First-principles data

Ta4FeSi(100) slab (space group #124) by r²SCAN → surface energy σ 2.91 J m⁻²
MgMoO4 (space group #2) by r²SCAN → V/N 17.7 Å^3/atom; vs measured: MgMoO4 (C2/m): volume 13.23 Å³/atom (293 K, diffraction)
BaHgSe2 (space group #62) by r²SCAN → V/N 32.2 Å^3/atom; vs measured: BaHgSe2 (Pmc21): volume 30.76 Å³/atom (153 K, diffraction)
SnNbS2 (space group #194), neutral vacant tin site, Sn-rich conditions by r²SCAN → E_f 0.57 eV
CaScAl3O7 (space group #9) by HSE → theoretical Eg 6.16 eV
tetragonal inverse spinel Mg2SnO4 by r²SCAN → formation energy -2.52 eV per atom
BaCaH4 (space group P4/nmm) by HSEsol → formation energy -0.62 eV per atom
CaAl3C2N (space group #194) by r²SCAN → V/N 12.1 Å^3/atom
Sc3Mg6ReAu8Sn9 (space group Imm2) by r²SCAN → calculated density 8.54 g/cm3, formation energy with respect to competing phases 85 meV/atom, cohesive energy Ec 3.68 eV per atom, density of states at the Fermi energy 0.45 per eV per atom
KBF4 (space group #230) by r²SCAN → net spin moment 0.00 Bohr magnetons per atom
SrLa7Ti8Sb8O48 (space group #1) by HSE → calculated density 5.39 g/cm3, formation energy with respect to competing phases 30 meV/atom
NaBiS2 (space group C2/c) by r²SCAN → V/N 24.3 Å^3/atom
pyrite-type PtSb2 (space group Pa-3) by r2SCAN+rVV10 → theoretical Eg 0.00 eV; vs measured: band gap 0.11 eV (single crystal, thermal gap, resistivity)
Ba32Ti7SiN32 (space group #1) by r2SCANh → net spin moment 0.00 Bohr magnetons per atom
ordered Cd0.5Zn0.5In2Se2S2 (space group #6) by HSE → theoretical Eg 1.66 eV
CaLu2Rh2GeSi2 (space group Cmcm) by r²SCAN → calculated density 7.83 g/cm3, formation energy with respect to competing phases 107 meV/atom, cohesive energy Ec 5.29 eV per atom, density of states at the Fermi energy 0.48 per eV per atom
CuHgTeBr (space group Pmma), (100) surface by r²SCAN → surface energy σ 0.22 J m⁻²
Cs2AuN3 (space group P4/mbm), (001) surface by r2SCAN+rVV10 → surface energy σ 0.39 J m⁻²
Mg2Ni2Zn (space group I4/mmm), (001) surface, sites: 2 by the study of adsorption in the RPA (on RPBE's orbitals and structures) → RPA energy of H at the top site relative to its most stable non-top site -0.24 eV, E_top − E_other for CO (RPA, most favorable other site) 0.24 eV
Cu2ZnGeSe2S2(010) slab (space group #31) by r²SCAN → ionization potential (IP) 5.01 eV
Lu5Cu4Zr10N20(001) slab (space group #12) by r²SCAN → surface energy σ 1.01 J m⁻²
Ba2As (space group #164) by r2SCAN+rVV10 → V/N 52.7 Å^3/atom; vs measured: Ba2As (I4/mmm): volume 38.07 Å³/atom (diffraction)
Ru7IrB16 (space group #44) by r²SCAN → shear modulus G 164 GPa, Young's modulus (Y) 416 GPa
Ga5Cr(BO3)6 (space group #2) by r²SCAN → V/N 8.6 Å^3/atom
HfSnO4 (space group Pmmm) by DD-r2SCANH with spin-orbit coupling → DD-r2SCANH minimum direct gap minus fundamental gap 0.00 eV
CsAcTe2 (space group #227) by r2SCAN+rVV10 → V/N 45.3 Å^3/atom
BiCuO2 (space group #15) by HSE → V/N 18.4 Å^3/atom
HfAs2O7 (space group #5) by r²SCAN → net spin moment 0.00 Bohr magnetons per atom
Ag3Al5S9(001) slab (space group #9) by r2SCAN+rVV10 → surface energy σ 0.67 J m⁻²
RaMo6O12(001) slab (space group #12) by RPBE → RPBE adsorption energy of H 0.03 eV
GaTeI (space group P21/c) by r2SCAN+D4 → barrier height for layer gliding 4.83 meV/Å^2
LiGaZrSn2Ta2O13 (space group #20) by HSE → formation energy -2.44 eV per atom